DFT results

Q: What does r²SCAN+SOC give for Ca1 Cd1 Cu4 O6 (space group #25) (+3% (100) biaxial strain)?
A: The density of states within about 0.4 eV of the Fermi level is 0.294 states/eV per atom, the energy relative to the unstrained cell is 7.262 meV/atom and the mean in-plane stress, positive in tension is 3.181 GPa.

Task: estimate the DD-RSH-CAM+SOC result for Cu4 K1 Nb2 S8 Tl1 (space group #6) (+1% (100) biaxial strain).
Answer: theoretical band gap 3.06 eV

Task: estimate the rSCAN result for Au1 Mg1 Rb1 Te2 (space group #67).
Answer: theoretical smallest direct gap 2.627 eV

Q: What does optB88-vdW give for As2 B3 Sb1 (space group #44) ([010] axis strained uniaxially by -1.5%)?
A: The theoretical smallest direct gap is 1.632 eV.

Task: estimate the PET-OMat-S (machine-learned potential) result for Ni2 Si1 (space group #59).
Answer: formation energy -0.50 eV/atom
When Ni2 Si1 (anti-PbCl2 type, low-temperature form, Pnma) is measured, the formation enthalpy is -132 kJ/mol (298 K).

Task: estimate the rMS-RPBEl result for 1T-NiTe2.
Answer: volume 22.2 Å³/atom
As measured, it has a volume of 22.94 Å³/atom (diffraction).

Task: estimate the HISS result for In1 Te1 Zr1 (space group #129).
Answer: density of states within about 0.2 eV of the Fermi level 0.402 states/eV per atom

Task: estimate the DFT (PBEsol) result for O4 Si1 Sr2 (space group #139) (using the Ca2SiO4 cell parameters).
Answer: lowest optical phonon at the zone centre (negative if imaginary) 172.4 cm⁻¹, mean electronic relative permittivity 3.882, long-wavelength refractive index (mean over directions) 1.970 and birefringence (extraordinary less ordinary index) 0.014
When unstrained O4 Si1 Sr2 (phase not stated) is measured, the refractive index is 1.7275 (at 589 nm, least principal value).

Task: estimate the hybrid DFT (HSE06) result for Mg1 Se1 (space group #136).
Answer: theoretical band gap 3.62 eV
In the lab, Mg1 Se1 (zincblende, F-43m) shows a band gap of 4.0 eV.

Q: What does GFN1-xTB (tight binding) give for Al6 As5 Sb1 (space group #156) (-1.5% (0001) biaxial strain)?
A: The energy relative to the unstrained cell is 4.117 meV/atom and the mean in-plane stress, positive in tension is -2.024 GPa.

Task: estimate the DFT (PBEsol) result for Al1 Pd1 Sn1 (space group #216).
Answer: density of states within about 0.4 eV of the Fermi level 0.324 states/eV per atom, highest zone-centre vibration of the computed cell 235.6 cm⁻¹ and energy of mixing from PdAl2 and PdSn2 in the Fm-3m structure 0.320 meV/atom

Task: estimate the HISS+SOC result for ordered AgGaS0.5Te1.5 (space group #5) (pressure: 1.5 GPa).
Answer: theoretical smallest direct gap 1.774 eV